Computed values

| compound | space group | case | functional | atomic volume [Å³ per atom] | observed |
|---|---|---|---|---|---|
| sillenite bismuth silicon oxide | - | - | r2SCAN | 15.8 | volume = 15.63 Å³/atom (diffraction) |
| V3Co4Be7Si | Fm-3m | - | r2SCAN | 9.7 | - |
| Cd2(OH)2ClF | Pmc21 | - | r2SCAN+rVV10 | 13.8 | - |
| RbTlLaYSe$_4$ | P2/m, #10 | - | r2SCAN+rVV10 | 30.9 | - |
| K$_3$(N$_3$)S | Pnma, #62 | - | r2SCAN+rVV10 | 27.4 | - |
| Tl2ZnTe2 | Ibam | - | r2SCAN+rVV10 | 32.9 | - |
| CaHf$_3$O$_7$ | Cmcm, #63 | - | HSE06 | 12.4 | - |
| RbNbOBr$_4$ | C2, #5 | - | r2SCAN+rVV10 | 28.1 | - |
| B$_2$F$_4$ (tetrafluorodiborane) | P2$_1$/c, #14 | - | r2SCAN+rVV10 | 12.4 | volume = 14.07 Å³/atom (diffraction) |
| FePtSi | Pnma, #62 | - | r2SCAN | 13.7 | - |
| Sr$_4$UON$_4$ | I4/m, #87 | - | r2SCAN | 17.4 | - |
| MnIn$_{17}$Ga$_{18}$As$_{35}$Te | Pm, #6 | - | r2SCAN+rVV10 | 25.3 | - |
| LiAg24Ca7F48 | Cmm2 | - | r2SCAN | 15.7 | - |
| Cs$_2$(NH$_2$)I | Pnna, #52 | - | HSE06 | 33.5 | - |
| KBa$_3$Sr$_4$Ir$_4$Ta$_4$O$_{24}$ | P$\bar{4}$2m, #111 | - | r2SCAN | 12.9 | - |
| FeSb2 | I4/mcm | - | r2SCAN | 20.5 | FeSb2 (Pnnm): volume = 20.32 Å³/atom (diffraction) |
| Sc$_3$Bi$_2$I$_2$ | R$\bar{3}$m, #166 | - | r2SCAN+D4 | 30.3 | - |
| Mg$_{24}$CrV$_5$O$_{30}$ | C2/m, #12 | - | r2SCAN+U | 9.5 | - |
| YScSb | P4/nmm | - | r2SCAN+rVV10 | 25.4 | - |
| Ir$_5$Cd$_2$GaB$_2$ | P4/mbm, #127 | - | r2SCAN | 13.5 | - |
| KZr$_2$N$_3$ | I4/mmm, #139 | - | PBEsol | 15.5 | - |
| PbO$_2$ (plumbic oxide) | P2$_1$/c, #14 | - | r2SCAN | 13.8 | PbO2 (P42/mnm): volume = 13.88 Å³/atom (diffraction) |
| Ag | C2/m | no spin | r2SCAN+rVV10 | 18.8 | Ag (Fm-3m): volume = 17.05 Å³/atom (293 K, diffraction) |
| Mn8CoNiPt6 | Ama2 | - | r2SCAN | 14.0 | - |